Computed values

r²SCAN run on SnLi₃ (Fm3̄m, No. 225) finished: magnetic moment per atom = 0.00 μB per atom
r²SCAN run on Al₂MgTe₂S₂ (R3̄m, No. 166) finished: magnetic moment per atom = 0.00 μB per atom
rev-vdW-DF2 run on ZrLu₂O₄I₂ (I4/mmm, No. 139) finished: mean atomic volume = 18.4 Å^3/atom
PBEsol run on AlCu₄Li (F4̄3m, No. 216) finished: formation enthalpy = -0.08 eV atom⁻¹
HSE06 run on CuAgSe (Cmme, No. 67) finished: mean atomic volume = 24.4 Å^3/atom [observed: CuAgSe (Pmmn): volume = 17.57 Å³/atom (diffraction)]
r2SCAN, for the best-conducting or the mean polarisation run on Th₂Y₂PbO₆ (I4/mmm, No. 139) finished: E_pl of the lowest plasmon mode (best-conducting or average polarization) = 1.91 eV
HSE06 run on AlNaF₄ (Cmcm, No. 63) finished: calculated lowest direct bandgap = 9.25 eV
r²SCAN run on SnMgBaS₄ (I4̄, No. 82) finished: mean atomic volume = 28.2 Å^3/atom
r2SCAN+rVV10 run on LaAgBi2 (P4/nmm) finished: magnetic moment per atom = 0.00 μB per atom
r2SCAN, from the Fermi surface run on Bi3Se4 (R-3m) finished: average Drude plasma frequency = 2.90 eV
r2SCAN+rVV10 run on CaNH (R3m, No. 160) finished: magnetic moment per atom = 0.00 μB per atom
HSE06 run on BaO₄H₂ (Pccn, No. 56) finished: calculated band gap = 5.46 eV
r2SCAN+rVV10 run on InLi₃Te₂I₂ (R3̄m, No. 166) finished: decomposition energy ΔE_d (compound minus competing phases) = 44 meV atom⁻¹
PBE run on CuTiSe2 (P-3m1) finished: calculated density = 6.24 g cm⁻³, decomposition energy ΔE_d (compound minus competing phases) = 147 meV atom⁻¹, cohesive energy = 4.21 eV atom⁻¹, total DOS at the Fermi energy = 0.64 per eV per atom
r²SCAN run on ScLiRb₂F₆ (Fm3̄m, No. 225) finished: static dielectric constant = 8.9
r2SCAN+rVV10 run on RbSbSeS (Cc, No. 9) finished: mean atomic volume = 33.5 Å^3/atom
r²SCAN run on Ba4TlSn3 (Pmm2) finished: mean atomic volume = 40.5 Å^3/atom
derived from perturbation theory for the dielectric response (r2SCAN) run on InBrF2 (C2/m) finished: birefringence in the layer plane = 0.077
PBEsol with the coupling to phonons run on SnPdLa (P6̄2m, No. 189) finished: Sommerfeld constant γ = 2.12 mJ/(mol K²)
r2SCAN+rVV10 run on orthorhombic VInO₄ finished: magnetic moment per atom = 0.00 μB per atom
PBEsol run on Pt₃Ac (Pm3̄m, No. 221) finished: formation enthalpy = -0.67 eV atom⁻¹
HSE06 run on half-Heusler PtLuSb finished: calculated band gap = 0.42 eV
r²SCAN run on Al₂Ti₃C₄ (R3̄m, No. 166) finished: magnetic moment per atom = 0.00 μB per atom
r²SCAN run on GaPtMg (Pnma, No. 62) finished: calculated density = 9.53 g cm⁻³, decomposition energy ΔE_d (compound minus competing phases) = -27 meV atom⁻¹, cohesive energy = 4.19 eV atom⁻¹, total DOS at the Fermi energy = 0.31 per eV per atom
r²SCAN run on 6R-TaS2 (R3m) finished: α_sol (flat surface) = 63 %, −ε_1/ε_2 at 1550 nm = 3.70, optical reflectivity at a wavelength of 1550 nm = 73 %, difference in %R between polarizations (λ = 1550 nm) = 62 points, ratio of the second-largest to the largest principal plasma energy = 1
r2SCAN, of the electrons alone, at long wavelengths run on Sr2IrTaO6 (P21/c) finished: refractive index = 2.393, birefringence Δn = 0.007
r²SCAN run on GaSr₃Na₃P₄ (P6₃mc, No. 186) finished: calculated band gap = 1.08 eV
r2SCAN+rVV10 run on CsGaTeSe (C2/m) finished: magnetic moment per atom = 0.00 μB per atom
r²SCAN run on CrTlSe₂ (R3̄m, No. 166) finished: formation enthalpy = -0.71 eV atom⁻¹
HSE06 run on NbRbBr₃Cl₃ (R3, No. 146) finished: calculated band gap = 2.63 eV
phonons alone in r2SCAN, at 300 K run on Cu₆Ca₂NaGe₆ (I4/mmm, No. 139) finished: electron λ_mfp (300 K, r2SCAN) = 9.4 nm
r²SCAN run on Zr₃B₂N₂ (R3̄m, No. 166) finished: mean atomic volume = 11.3 Å^3/atom